Computed values

Q: What does DFT (PBEsol) give for tetragonal BaZrN2 (space group P4/nmm)?
A: The theoretical smallest direct gap is 0.938 eV.
In experiments on it, the smallest direct gap is 1.99 eV (298 K, diffuse reflectance).

Task: estimate the RS-DDH result for SrGeP2O8 (space group C2/m) (-1% uniaxial strain along [010]).
Answer: theoretical smallest direct gap 8.497 eV

Q: What does HSE06 hybrid DFT give for tetragonal CdIn2SiN4 (space group I-42m) (10 GPa)?
A: The theoretical smallest direct gap is 2.280 eV.

Task: estimate the RS-DDH result for rhombohedral Zn3Al2S5Se (space group R3).
Answer: theoretical smallest direct gap 3.798 eV

Task: estimate the GW (G0W0 from r2SCAN) result for tetragonal SnGe3S8 (space group P-4) (at the lattice parameters of SnGe3Se8).
Answer: theoretical smallest direct gap 3.795 eV

Q: What does r2SCANh give for monoclinic Sr2SiF8 (space group C2/m) (uniaxial strain ε = +1% along [001])?
A: The theoretical smallest direct gap is 8.636 eV, the energy relative to the unstrained cell is 0.509 meV/atom and the uniaxial stress, positive in tension is 1.151 GPa.

Q: What does SCAN0 give for trigonal SrPbWO6 (space group P312)?
A: The theoretical smallest direct gap is 3.814 eV.

Q: What does HSE06 hybrid DFT give for orthorhombic Be2Cd3STe4 (space group Imm2) (8 GPa)?
A: The theoretical smallest direct gap is 2.092 eV.

Q: What does PBE0 give for monoclinic La3NOS2 (space group C2/m)?
A: The theoretical smallest direct gap is 3.643 eV.

Q: What does GW (G0W0 from HSE06) give for trigonal SrInGeH (space group P3m1) (at the lattice parameters of SrInSnH)?
A: The theoretical smallest direct gap is 0.586 eV.

Task: estimate the DD-RSH-CAM result for NaBa4CuC2O10 (space group I-42m) (at 12 GPa).
Answer: theoretical smallest direct gap 5.993 eV

Task: estimate the DD-RSH-CAM result for orthorhombic Mg2ZnO3 (space group Immm) (+1.2% [010]/[100] shear strain).
Answer: theoretical smallest direct gap 6.823 eV